* CdCoTe2 (R3m): LDA (remark: not the ground state) net spin moment 0.48 μ_B/atom
* Zr2GaSb(010) surface (Amm2), 3.9 Å film: PET-OMAD-S (machine-learned potential) specific surface energy 1.68 J/m^2
* InCu2Sb (P-6m2): PBE incompressibility 77 GPa
* Sn3Si3CGe5 (P3m1), Sb substituting for Ge (site 3 of 5), 1 in 15: PET-OMat-S (machine-learned potential) energy of substitution 0.69 eV
* Co3NiSi8 (Pm-3m), arsenic-on-silicon substitution, 6.25% As: PBEsol density of states N(E) averaged over approximately E_F ± 0.4 eV 0.248 states/eV per atom
* Zr2SSe3 (Cm): r2SCAN+D3(BJ) unit-cell parameter a 13.84 Å, b lattice parameter 3.761 Å, lattice parameter c 6.499 Å
* Zr2InC MAX phase(10-10) surface, 14.4 Å film: PBEsol vacuum work function 3.50 eV
* Fe4Ni(001) surface (I4/mmm), 14.2 Å film: revPBE net spin moment 2.33 μ_B/atom
* chalcopyrite silver indium selenide(110) surface, 6.4 Å film: PBE+D3 electron affinity 4.02 eV
* zinc-blende ZnSe (F-43m): r²SCAN theoretical minimum direct band gap 1.874 eV; vs expt.: band gap = 2.58 eV (298 K, direct)
* palladium diarsenide (PdAs2) (C2/c): PET-OMat-S (machine-learned potential) ΔH_f -0.26 eV/atom
* Cd2ZnTe3 (Imm2), (010) surface, 20.2 Å film: bond-order (force field) specific surface energy 0.59 J/m^2
* Au4BrCl3 (Imm2): PBEsol average high-frequency dielectric constant 5.695, directionally averaged long-wavelength refractive index 2.386
* LaCoSi(100) surface (P4/nmm), 10.0 Å film: optB86b-vdW density of states N(E) averaged over approximately E_F ± 0.2 eV 0.566 states/eV per atom
* KAu5 (P6/mmm), barium-on-potassium substitution, 1 in 6: MS2 density of states N(E) averaged over approximately E_F ± 0.4 eV 0.250 states/eV per atom
* Zr3CN2 (P-3m1), Ta substituting for Zr (next to 3 C and 3 N), 1 in 12: PBEsol unit-cell parameter a 3.241 Å, lattice parameter c 7.912 Å, mean dopant-site bond length (CN = 6) 2.249 Å, change in average atomic volume -1.236 %
* In3Ga2AlP6 (P3m1), mercury-on-gallium substitution (site 1 of 2), 1 in 6: MACE-MPA-0+D3(BJ) (machine-learned potential) energy of substitution 1.07 eV
* GaBSb2 (R3m), neutral antisite antimony on the boron sublattice, 28-atom cell: PBEsol average outward displacement of the defect's nearest neighbors 0.496 Å, largest displacement of a host atom 0.581 Å
* In2PBr (Pmn2_1), ultrathin sheet, 1 layer: PET-OMat-S+D3(BJ) (machine-learned potential) ΔH_f -0.32 eV/atom
* Mg3Zn2O5(001) surface (Immm), 15.0 Å film: PBE0@PBE VBM depth below vacuum 6.10 eV
* Na2TaNbO6 (C2), neutral native niobium interstitial, 30-atom cell: PBEsol theoretical widest gap in the density of states around E_F 2.517 eV, theoretical energy separation between the highest filled and lowest empty states 0.431 eV
* Sr2HfRuO6 (I4/m), chlorine-on-oxygen substitution (6-fold site), 16.7% Cl: r²SCAN (remark: doubtful: the average over energy may be far from the value at the Fermi level itself, and can even change the other way) density of states N(E) averaged over approximately E_F ± 0.4 eV 0.130 states/eV per atom, spin polarisation near the Fermi level -84.01 %
* Cd2Zn2SnGeO8 (Pmm2): mBJ average electron effective mass 0.31 m_0
* mercurous sulfate (Hg2SO4) (P2/c), neutral oxygen vacancy (site 1 of 2), 28-atom cell, from the pure elements: LDA (remark: doubtful: it includes the strain energy of another functional's geometry) formation energy E_f 2.81 eV
* Cu2MnNiAs2 (P2_1/m), antimony-on-arsenic substitution (9-fold site), 12.5% Sb: PBE density of states N(E) averaged over approximately E_F ± 0.4 eV 0.496 states/eV per atom, spin polarisation near the Fermi level 1.98 %, total magnetization of the cell 13.68 μ_B, largest single-site spin moment (m_max) 3.488 μ_B
* GaAlO3 (R3c), germanium-on-aluminum substitution, 1 in 8: PBEsol unit-cell parameter a 4.928 Å, lattice parameter c 13.28 Å, mean dopant-site bond length (CN = 6) 2.023 Å, change in average atomic volume 2.190 %
* ScSbSe2Te (R3m): PBE+D3(BJ) average electron effective mass 0.54 m_0
* nitratine (NaNO3) (R-3c), Li substituting for Na, 1 in 8: rSCAN theoretical widest gap in the density of states around E_F 3.521 eV, theoretical energy separation between the highest filled and lowest empty states 3.521 eV
* BaAgBi (P6_3/mmc), neutral interstitial hydrogen atom, 24-atom cell, from the pure elements: WC (remark: doubtful: it includes the strain energy of another functional's geometry) formation energy E_f 0.28 eV
* pyrite-type magnesium ditelluride(111) surface, 4.1 Å film: PBE+D3(BJ) (remark: doubtful: it includes the strain energy of another functional's geometry) specific surface energy 0.98 J/m^2
* Cu2OSe (P-4m2), neutral O interstitial, 32-atom cell: PBE density of states N(E) averaged over approximately E_F ± 0.4 eV 0.405 states/eV per atom
* monoclinic HfO2 (P21/c): RPBE theoretical minimum direct band gap 4.205 eV; vs expt.: smallest direct gap = 5.61 eV (monoclinic, powder, 300 K, diffuse reflectance)